Simulation summary

Crystal & Symmetry & Method & Remark & Atomic volume [Å³/atom] & expt. \\
\hline
HfTiSi2O8 & Immm & PBE & - & 9.9 & - \\
AgTl3 & Fm-3m, #225 & PBEsol & - & 25.4 & - \\
Ni2MgO4 & I41/a, #88 & SevenNet-0 (machine-learned potential) & - & 10.3 & - \\
AlSc3N4 & C2/m, #12 & PBEsol & - & 10.5 & - \\
Hg3Zn3Te4Se2 & Cm & PBEsol & - & 29.2 & - \\
VSe2 & P-3m1 & vdW-DF & - & 23.1 & - \\
NiPdCo & P3m1, #156 & PET-OMat-S (machine-learned potential) & - & 12.5 & - \\
Ga2In4AsP5 & Cm, #8 & PBEsol & doubtful: it relaxed to a cell whose proportions differ from the given one's by over 8% & 23.9 & - \\
Ga2AlN3 & P3m1 & PBEsol & - & 11.1 & - \\
gray arsenic & - & PBEsol & - & 21.0 & volume 21.30 Å³/atom (4 K, diffraction) \\
Si3GeO8 & C2, #5 & rigid-ion Morse (force field) & - & 14.5 & - \\
SnGeSi18 & Cm, #8 & MACE-MPA-0 (machine-learned potential) & - & 21.3 & - \\
Au4Cr & I4/m, #87 & PET-OMat-S (machine-learned potential) & - & 17.3 & - \\
AlCo2Nb & P4/mmm, #123 & PBE & - & 12.8 & - \\
Y2MgC2 & P-6m2, #187 & PBEsol & - & 17.9 & - \\
Al6Co & C2/m, #12 & EAM (force field) & - & 15.0 & - \\
cubic BTO & - & r²SCAN & - & 12.8 & volume 12.86 Å³/atom (diffraction) \\
AlGa3N3P & Cm, #8 & PET-OMat-S (machine-learned potential) & - & 13.5 & - \\
AlGaSb2 & Cm, #8 & MACE-MPA-0 (machine-learned potential) & doubtful: it relaxed to a cell whose proportions differ from the given one's by over 8% & 24.1 & - \\
zinc silicon nitride & P21/c, #14 & PBE & - & 11.1 & - \\
TiScB4 & Immm, #71 & PBE & - & 9.3 & - \\
TiZrGeSi3 & C2, #5 & PET-OMat-S (machine-learned potential) & - & 16.0 & - \\
NiCoSi4 & P4/mmm, #123 & PBEsol & - & 12.6 & - \\
CdSiCl6 & R3, #146 & rev-vdW-DF2 & - & 24.4 & - \\